{"compound": "Zr2MoN3", "space_group": "Cmcm, orthorhombic", "method": "r²SCAN", "volume per atom [Å³/atom]": 11.3}
{"compound": "La13Gd3O23", "space_group": "P3m1", "method": "r²SCAN", "volume per atom [Å³/atom]": 16.4}
{"compound": "ScGa3N4", "space_group": "Pmn21, orthorhombic", "system": "NM calculation", "method": "r²SCAN", "volume per atom [Å³/atom]": 11.5}
{"compound": "AgSiTe2", "space_group": "P21/c, monoclinic", "system": "NM calculation", "method": "r2SCAN+rVV10", "volume per atom [Å³/atom]": 29.6}
{"compound": "MgNb2Se4", "space_group": "Pnnm, orthorhombic", "system": "NM calculation", "method": "r2SCAN+rVV10", "volume per atom [Å³/atom]": 20.4}
{"compound": "Cu2S", "space_group": "P43212, tetragonal", "method": "r2SCAN+rVV10", "volume per atom [Å³/atom]": 14.3, "measured": "volume 15.02 Å³/atom (diffraction)"}
{"compound": "Hf2CO2", "space_group": "P-1, triclinic", "method": "r2SCAN+rVV10", "volume per atom [Å³/atom]": 12.2}
{"compound": "C15 YNi2", "method": "r²SCAN", "volume per atom [Å³/atom]": 15.1, "measured": "volume 15.36 Å³/atom (diffraction)"}
{"compound": "CuMgV2O6", "space_group": "P-1, triclinic", "method": "r2SCAN+U", "volume per atom [Å³/atom]": 9.9}
{"compound": "Zn3ZrS5", "space_group": "Pmma, orthorhombic", "method": "r²SCAN", "volume per atom [Å³/atom]": 20.4}
{"compound": "MgSc2WTe6", "space_group": "P1, triclinic", "method": "r2SCAN+rVV10", "volume per atom [Å³/atom]": 29.3}
{"compound": "Al2ZrO5", "space_group": "C2/c", "method": "r²SCAN", "volume per atom [Å³/atom]": 11.4}
{"compound": "YCoHfN3", "space_group": "Pnma, orthorhombic", "method": "r²SCAN", "volume per atom [Å³/atom]": 11.4}
{"compound": "CoNi5Si3", "space_group": "Pnma", "method": "r²SCAN", "volume per atom [Å³/atom]": 10.6}
{"compound": "SrTa2S6", "space_group": "P21/c, monoclinic", "system": "NM calculation", "method": "r²SCAN", "volume per atom [Å³/atom]": 23.9}
{"compound": "Nb2Fe", "space_group": "Cmmm, orthorhombic", "method": "r²SCAN", "volume per atom [Å³/atom]": 15.8}
{"compound": "ScGeO2(BO3)", "space_group": "P-1", "method": "r²SCAN", "volume per atom [Å³/atom]": 11.6}
{"compound": "Ba3MoOSe4", "space_group": "Pnma, orthorhombic", "method": "r²SCAN", "volume per atom [Å³/atom]": 29.6}
{"compound": "Ag2Th2N2TeSe", "space_group": "P4/nmm, tetragonal", "method": "r²SCAN", "volume per atom [Å³/atom]": 21.1}
{"compound": "Mo2CoNiPt3", "space_group": "Cm, monoclinic", "method": "r²SCAN", "volume per atom [Å³/atom]": 14.0}
{"compound": "TcAg2Zn", "space_group": "P-3m1, trigonal", "method": "r²SCAN", "volume per atom [Å³/atom]": 15.6}
{"compound": "MgCr(CO3)2", "space_group": "P-1", "method": "HSE06+D3", "volume per atom [Å³/atom]": 9.6}
{"compound": "Ba2HfReN5", "space_group": "Pnma, orthorhombic", "method": "r²SCAN", "volume per atom [Å³/atom]": 16.8}
{"compound": "ZnAl2GeSe6", "space_group": "P-4, tetragonal", "method": "r2SCAN+rVV10", "volume per atom [Å³/atom]": 24.5}
{"compound": "BaWCu2", "space_group": "P-3m1, trigonal", "method": "r²SCAN", "volume per atom [Å³/atom]": 24.1}
{"compound": "GeV2S7", "space_group": "P1, triclinic", "method": "r2SCAN+rVV10", "volume per atom [Å³/atom]": 18.7}
{"compound": "Bi2Se3", "space_group": "R-3c", "method": "r2SCAN+rVV10", "volume per atom [Å³/atom]": 30.9, "measured": "Bi2Se3 (R-3m): volume 28.38 Å³/atom (diffraction)"}
{"compound": "ZnGa2GeN4", "space_group": "Pc", "method": "r²SCAN", "volume per atom [Å³/atom]": 11.3}
{"compound": "CuZr2N3", "space_group": "P21/m, monoclinic", "method": "r²SCAN", "volume per atom [Å³/atom]": 12.4}
{"compound": "WRuIr2Pt", "space_group": "P21/m", "method": "r²SCAN", "volume per atom [Å³/atom]": 14.5}
{"compound": "Zn2FeScO5", "space_group": "Pmc21, orthorhombic", "method": "r2SCAN+U", "volume per atom [Å³/atom]": 11.6}
{"compound": "HfMnAs", "space_group": "Pnma, orthorhombic", "method": "r²SCAN", "volume per atom [Å³/atom]": 15.9}